First-principles data

HfSi2 (Immm, #71)
functional: r2SCAN
volume: 15.9 Å^3/atom
expt.: HfSi2 (Cmcm): volume = 16.23 Å³/atom (diffraction)

Pb2LaTaO6 (Pmm2), at 1.5 GPa
functional: PBE
volume: 17.6 Å^3/atom